DFT-PBE run on intermetallic Fe3Co2Ni2 (space group Cm) finished: density of states at the Fermi level = 1.055 states/eV per atom, spin polarisation near the Fermi level = -68.04 %, largest spin moment on one atom = 2.585 μB
DFT-PBE run on α-berlinite (aluminum phosphate), strained +2.4% in shear between [1-100] and [11-20] finished: mean electron mass = 0.52 electron masses
PBE+D3 run on Ga2Al2Sb3As (space group R3m) (remark: doubtful: it includes the strain energy of another functional's geometry) finished: energy of formation = -0.18 eV per atom
revPBE run on MoSiC2 (space group P63mc), P3m1 order with 50% unlike pairs finished: density of states within about 0.4 eV of the Fermi level = 0.503 states/eV per atom
SevenNet-0 (machine-learned potential) run on intermetallic LiBi (space group P4/mmm) finished: bulk modulus = 34 GPa
PET-OMAD-S+D3(BJ) (machine-learned potential) run on KLiZrS3 (space group Cmcm) finished: shear modulus (Hill average) = 30.61 GPa, Young's modulus (Hill average) = 74.17 GPa, Poisson's ratio (Hill average) = 0.212, longitudinal speed of sound in a polycrystal = 5.080 km/s, transverse speed of sound in a polycrystal = 3.072 km/s, elastic Debye temperature = 373.0 K
r²SCAN+D3(BJ) run on germanium dioxide (GeO2) (space group I4/m) (remark: doubtful: it includes the strain energy of another functional's geometry) finished: energy of formation = -1.78 eV per atom [experiment: GeO2 (phase not stated): formation enthalpy -554.8 kJ/mol (298 K)]
DFT-r2SCAN run on hcp yttrium (space group P63/mmc) finished: volume = 33.4 Å³ per atom [experiment: volume 33.18 Å³/atom (diffraction)]
DFT-PBE run on ordered In0.5Al0.5N (space group Cm), uniaxial strain ε = +2.4% along [010] finished: volume = 13.3 Å³ per atom
PET-OMAD-S (machine-learned potential) run on NbGe2 (space group I4/mmm), started as MoSi2 type finished: bulk modulus = 138 GPa
HSEsol run on Au2BiSbSe4 (space group Cc) finished: theoretical smallest direct gap = 1.686 eV
GLLB-SC run on zinc-blende cadmium telluride (space group F-43m), pressure: 1 GPa finished: hole mass (harmonic mean over directions) = 0.202 m_e [experiment: CdTe (F-43m) at ambient pressure: hole mass 0.72 m_e]
DFT-PBE run on beta-gallium oxide, uniaxial strain ε = +1% along [010] finished: volume = 11.1 Å³ per atom [experiment: unstrained Ga2O3 (C2/m): volume 10.44 Å³/atom (273 K, diffraction)]
DFT-PBE run on YScInN3 (yttrium scandium indium nitride) (space group I4mm), -1% (100) biaxial strain (remark: doubtful) finished: mean electronic relative permittivity = 10.52, long-wavelength refractive index (mean over directions) = 3.243
DFT (LDA) run on WMoO6 (space group I4/mmm) finished: volume = 13.5 Å³ per atom
DFT-PBE run on Pd6MoSi6 (palladium molybdenum silicide) (space group P6/mmm) finished: density of states within about 0.4 eV of the Fermi level = 0.441 states/eV per atom
MACE-MPA-0 (machine-learned potential) run on CoFeNi (space group P3m1) finished: volume = 11.3 Å³ per atom
revPBE run on FePtNi6 (space group Pmm2) finished: density of states within about 0.2 eV of the Fermi level = 1.239 states/eV per atom, spin polarisation near the Fermi level = -70.23 %, largest spin moment on one atom = 2.921 μB
AM05 run on ordered Mg0.5Zn0.5O (space group P3m1) finished: hole mass (harmonic mean over directions) = 0.851 m_e
DFT (LDA) run on BiSb3S6, 2D slab, -0.8% in-plane biaxial strain finished: mean distance to the nearest neighbour = 2.641 Å, height between the outermost atoms = 6.538 Å, shortest distance from S to its first shell of neighbours = 2.540 Å, longest distance from S to its first shell of neighbours = 2.951 Å
DFT-r2SCAN run on WMo2N3 (tungsten molybdenum nitride) (space group P63/mmc) finished: density = 11.51 g/cm³, mean distance to the nearest neighbour = 2.171 Å, lattice constant a = 2.850 Å, lattice constant c = 17.14 Å
DFT (LDA) run on Sc2YGa2N5 (space group R3m) finished: theoretical smallest direct gap = 1.329 eV
GFN1-xTB (tight binding) run on alpha-titanium, +1.6% (0001) biaxial strain finished: volume = 18.6 Å³ per atom [experiment: unstrained Ti (P63/mmc): volume 17.66 Å³/atom (diffraction)]
DFT-r2SCAN run on intermetallic Ru2Pt (space group C2/m), strained +4.5% in shear between [001] and [010] finished: mean distance to the nearest neighbour = 2.604 Å, shortest distance from Pt to its first shell of neighbours = 2.663 Å, longest distance from Pt to its first shell of neighbours = 2.865 Å
DFT-PBE run on Sr3Mn2P4 (strontium manganese phosphide) (space group C2/c) finished: net moment = 0.00 μB per atom
PBEsol+D3 run on lithium indium diselenide (LiInSe2) (space group Pna21) finished: mean electron mass = 0.21 electron masses
GFN1-xTB (tight binding) run on germanium (Ge) (space group Ia-3) finished: volume = 22.6 Å³ per atom [experiment: Ge (Fd-3m): volume 22.63 Å³/atom (298 K, diffraction)]
DFT-PBEsol run on intermetallic NbMnIrNi (space group Pmm2), uniaxial strain ε = -1% along [100] finished: volume = 13.4 Å³ per atom
PET-OMat-S (machine-learned potential) run on ZrV3Si4 (zirconium vanadium silicide) (space group Pmm2) (remark: doubtful: it relaxed to a cell whose proportions differ from the given one's by over 8%; without LO-TO splitting) finished: top optical phonon = 418 cm⁻¹
DFT-PBEsol run on AlB2-type TiB2 (space group P6/mmm) finished: energy of formation = -1.13 eV per atom [experiment: formation enthalpy -323.9 kJ/mol]
DFT-PBEsol run on rock-salt BaSe (space group Fm-3m), -0.75% biaxial strain in the (001) plane finished: energy relative to the unstrained cell = 1.369 meV/atom, mean in-plane stress, positive in tension = -0.814 GPa
HSE03 run on alpha-cadmium diphosphide finished: theoretical band gap = 1.93 eV [experiment: CdP2 (phase not stated): band gap 2.02 eV]